Computed values

| Compound | Space group | Method | Bulk modulus B [GPa] | lab value |
|---|---|---|---|---|
| Sr3Zr2O7 | I4/mmm | r2SCAN | 140 | - |
| CsCl-type FeSi | - | r2SCAN | 273 | bulk modulus = 225 GPa (powder, experimental equation of state to 67 GPa) |
| CdP4 | P2_1/c | r2SCAN | 64 | - |
| HfOsSi | Ima2 | r2SCAN | 237 | - |
| KMgSb | P4/nmm | r2SCAN | 25 | - |
| YPd3Se4 | Pm-3n | r2SCAN | 97 | - |
| SnV3O9 | Cc | r2SCAN+U | 63 | - |
| KCu6P2 | P4/mmm | r2SCAN | 49 | - |
| LaAl5 | P6/mmm | r2SCAN | 77 | - |
| CaFe3Al9 | C2/m | r2SCAN | 102 | - |
| K2UO4 | I4/mmm | r2SCAN | 67 | - |
| AgRu2V3O12 | P-1 | r2SCAN+U | 85 | - |
| Bi3VO7 | P-1 | r2SCAN+rVV10 | 65 | - |
| LiCrSi2O6 | C2/c | r2SCAN+U | 136 | - |
| Zn2AlO2N | Cmc2_1 | r2SCAN | 164 | - |
| pyrite-type PdN2 | - | r2SCAN | 67 | - |
| CuBeGaSe3 | Cc | r2SCAN | 72 | - |
| Mg2GaSbN4 | Pmn2_1 | r2SCAN+rVV10 | 146 | - |
| Bi8S3 | R-3m | r2SCAN | 29 | - |
| Pd4Al3Ge | R3 | r2SCAN | 161 | - |
| TlSe-type TlInS2 | I4/mcm | r2SCAN | 28 | - |
| TbTiSi | P4/nmm | r2SCAN | 93 | - |
| In2TeO6 | P321 | r2SCAN | 165 | - |
| Na5WO4N | Cmc21 | r2SCAN+rVV10 | 67 | - |
| YAlSe3 | Pnma | r2SCAN | 69 | - |
| CaCu | P21/m | r2SCAN | 40 | - |
| NdCo4B | P6/mmm | r2SCAN | 156 | - |
| Ca5Ag2Bi | I4/mcm | r2SCAN | 33 | - |
| Sr2CoAl8 | P4/mmm | r2SCAN | 64 | - |
| Mg2TeSe | P-4m2 | r2SCAN | 43 | - |
| ReOs3 | Pm-3m | r2SCAN | 416 | - |
| Mg4FeRh5 | P4/mmm | r2SCAN | 141 | - |